[MACE-MPA-0 (machine-learned potential)] Hf2MoCd in P4/mmm: volume = 20.0 Å³ per atom
[DFT (PBEsol)] Pd2Ni in I4/mmm, (110)-layered antiferromagnetic order: volume = 13.3 Å³ per atom
[DFT (PBEsol)] MgZnS2 in Pmc2_1, [010] axis strained uniaxially by -2.4%: volume = 20.7 Å³ per atom
[DFT (PBEsol)] Zr2AuGa3 in R-3m: volume = 17.1 Å³ per atom
[HSE06 hybrid DFT] NpSb in P4/mmm (remark: doubtful: it relaxed to a cell whose proportions differ from the given one's by over 8%): volume = 28.0 Å³ per atom; vs experiment: NpSb (Fm-3m): volume = 30.58 Å³/atom (diffraction)
[DFT (PBEsol)] Cd2MgS3 in I4/mmm: volume = 19.1 Å³ per atom
[PET-OMat-S (machine-learned potential)] Ti2CN in P-3m1, P-3m1 atomic arrangement with 33% mixed pairs: volume = 9.9 Å³ per atom
[CHGNet 0.3.0 (machine-learned potential)] Cd3PtGa3Ge2 in P-62m, P = 6 GPa: volume = 18.5 Å³ per atom
[DFT (PBEsol)] Cu2SnSe2Te in Cmc2_1, P = 0.5 GPa: volume = 24.2 Å³ per atom
[MS2] CsCl-type YSb: volume = 26.7 Å³ per atom; vs experiment: YSb (Fm-3m): volume = 29.28 Å³/atom (diffraction)
[MACE-MPA-0 (machine-learned potential)] Ru2PtCu4Al3 in P3m1: volume = 15.1 Å³ per atom
[GFN1-xTB (tight binding)] Sn2Si5C in P3m1: volume = 21.2 Å³ per atom
[PET-OMAD-S+D3(BJ) (machine-learned potential)] RuO4 in C2/c, +2% biaxial strain in the (001) plane: volume = 15.2 Å³ per atom
[HSE06+D3] ZrMo2O8 in P-3m1, [1-100] axis strained uniaxially by +1%: volume = 16.4 Å³ per atom; vs experiment: unstrained ZrMo2O8 (C2/c): volume = 13.00 Å³/atom (diffraction)
[HSE06 hybrid DFT] BaPtZn3 in Pm-3m: volume = 23.8 Å³ per atom
[r2SCAN meta-GGA] Ru3Ni2GeSi4 in Amm2: volume = 12.2 Å³ per atom
[r2SCAN meta-GGA] fcc Ru: volume = 13.6 Å³ per atom; vs experiment: Ru (P63/mmc): volume = 13.57 Å³/atom (diffraction)
[DFT (PBEsol)] LiH3N3C3O3Cl in R3m: volume = 11.7 Å³ per atom; vs experiment: volume = 11.57 Å³/atom (298 K, diffraction)
[OFR2] Zr2Ni3Si4 in P-3m1: volume = 15.3 Å³ per atom
[DFT (PBEsol)] AlGaIn6N6P2 in Cm: volume = 16.2 Å³ per atom
[r2SCAN meta-GGA] LiMgCu12Al2 in Imm2, (010) in-plane biaxial strain of +0.8%: volume = 12.3 Å³ per atom
[PET-MAD-S 1.6 (machine-learned potential)] CaSiH6 in R-3: volume = 9.6 Å³ per atom
[r2SCAN meta-GGA] TaNi3 in Pmmn, (001) in-plane biaxial strain of -1.5%: volume = 11.8 Å³ per atom; vs experiment: unstrained TaNi3 (Pmmn): volume = 12.34 Å³/atom (diffraction)
[DFT (PBEsol)] Na2O in P-3m1: volume = 18.7 Å³ per atom; vs experiment: Na2O (Fm-3m): volume = 14.25 Å³/atom (diffraction)
[r2SCAN meta-GGA] Pt2Au3 in R-3m, at 4 GPa: volume = 16.2 Å³ per atom
[r2SCAN meta-GGA] Heusler NbCo2Al: volume = 13.0 Å³ per atom
[DFT (PBEsol)] Rb2InBiBr6 in R3: volume = 38.8 Å³ per atom
[rVV10] V2ReS4Se2 in P3m1: volume = 19.0 Å³ per atom
[MACE-MPA-0 (machine-learned potential)] Co2PtNi in Pmma, P = 8 GPa: volume = 11.9 Å³ per atom
[DFT (PBEsol)] HfZr2NbS8 in C222: volume = 21.3 Å³ per atom
[PET-MAD-S 1.6+D3(BJ) (machine-learned potential)] IFCl2 in P-1: volume = 26.2 Å³ per atom
[r2SCAN meta-GGA] CaBiSe2Br in C2/m, (001) in-plane biaxial strain of +1.5%: volume = 31.4 Å³ per atom